Compound, Symmetry, Case, measured, Functional, Result
Zn5Cu4, I4/mmm, at 12 gigapascals, -, r2SCAN+D3(BJ), N(E) within ~0.2 eV of EF 0.192 states/eV per atom
MgSiO3, C2/m, -, MgSiO3 (Pbca): volume = 10.40 Å³/atom (diffraction), optB88-vdW, volume per atom 10.2 Å^3/atom
Sn2GePb7, R3m, -, -, DFT-r2SCAN, N(E) within ~0.2 eV of EF 0.211 states/eV per atom
ZrCuIn, P63mc, -, -, DFT-HSE06, E_f -0.30 eV atom⁻¹
ZrNb3C4, Pm-3m, -, -, optB88-vdW, E_f -0.73 eV atom⁻¹
CdGaSbTe, R3m, -, -, DFT-PBEsol, bulk modulus B0 46 GPa
RbCu3TeSe, P3m1, -, -, DFT-HSE06, lattice parameter a 5.515 Å; c-axis length 7.125 Å; density 4.271 g/cc; ⟨dNN⟩ 2.543 Å; average distance d_avg from Cu to the 6 nearest atoms 2.634 Å
Sr3VPO8, R3m, -, -, DFT-r2SCAN, volume per atom 13.4 Å^3/atom